First-principles data

TiPt4Cu (F-43m, No. 216) by r²SCAN-L → ΔEf -0.22 eV per atom
Pt3S2Te2Se2, 2D form by PBE0@PBE → calculated energy band gap 1.84 eV
D024 HfPd3 (P63/mmc) by MACE-MPA-0 (machine-learned potential) → lowest zone-center optical phonon frequency (negative if imaginary) 65.98 cm⁻¹
A-type Ce2O3, (11-20) biaxial strain, ε∥ = -4.5%, ε⊥ = 0 by DFT-PBEsol → spin polarization ratio near the Fermi energy 82.01 %, max. atomic spin moment ms 0.866 μ_B, strain energy Es 62.42 meV/atom, average in-plane stress (σxx + σyy)/2 (tensile > 0) -16.16 GPa
HgScAu (Cmcm, No. 63) by LAK (remark: doubtful: it includes the strain energy of another functional's geometry) → energy difference ΔE with respect to the P-62m phase -61.02 meV/atom
NiAg5In4 (C2/m, No. 12), (001) biaxial strain, ε∥ = +2.4%, ε⊥ = 0 by DFT-PBEsol → calculated energy band gap 0.00 eV
ZnBe2S3 (Cc, No. 9) by SCAN → conduction-band effective mass 0.39 m_e
LiSbO3 (R-3c, No. 167) by DFT-PBEsol → conduction-band effective mass 0.52 m_e
beta-PbO2 by DFT-r2SCAN → volume 14.2 Å3/atom; vs measured: volume = 13.88 Å³/atom (diffraction)
Ni3GeTe2 (P63/mmc, No. 194) by DFT-r2SCAN → DOS within ~0.4 eV of EF 0.541 states/eV per atom
LuZn4 (I4/mmm, No. 139) by BEEF-vdW → ΔEf -0.18 eV per atom
PbPtN (P42/mmc, No. 131) by r²SCAN-L → DOS within ~0.2 eV of EF 0.374 states/eV per atom
C4H2N2Te4 (P21/c, No. 14), 4.5 GPa by HSE12s → calculated energy band gap 0.00 eV
CuPN2 (I-42d) by M06-HF → calculated min. direct gap 11.07 eV
ordered LiIn0.5Ga0.5S2 (I-42m, No. 121) by SCAN (remark: doubtful: it includes the strain energy of another functional's geometry) → ΔEf -1.16 eV per atom
Ba2MnNbO6 (Fm-3m, No. 225), ↑↓↑↓ spin stacking of (001) planes by rMGGAC → DOS within ~0.4 eV of EF 0.092 states/eV per atom, max. atomic spin moment ms 3.751 μ_B
RbK4CuAs2 (R-3m, No. 166) by M06-HF → calculated min. direct gap 5.542 eV
TeO3 (Ama2) by HSE06+D3 → conduction-band effective mass 0.53 m_e
Ag3AsO4 (P-43n, No. 218) by DFT-r2SCAN → volume 14.5 Å3/atom; vs measured: volume = 14.31 Å³/atom (diffraction)
PbSiGe6 (I-4), -2.25% biaxial strain in the (110) plane by WC → DOS within ~0.2 eV of EF 0.028 states/eV per atom
ordered Ba0.25Sr0.25Ca0.5Se2 (P422, No. 89) by DFT-PBEsol → ΔEf -1.35 eV per atom
AgNCO (Cm, No. 8) by SevenNet-l3i5 (machine-learned potential) (remark: doubtful: it includes the strain energy of another functional's geometry) → ΔEf -0.23 eV per atom
Ni3AuIn5Sn3 (Cm, No. 8) by HSE03 → DOS within ~0.4 eV of EF 0.315 states/eV per atom
Au4NiGa (Cmmm, No. 65) by DFT-PBEsol → volume 15.5 Å3/atom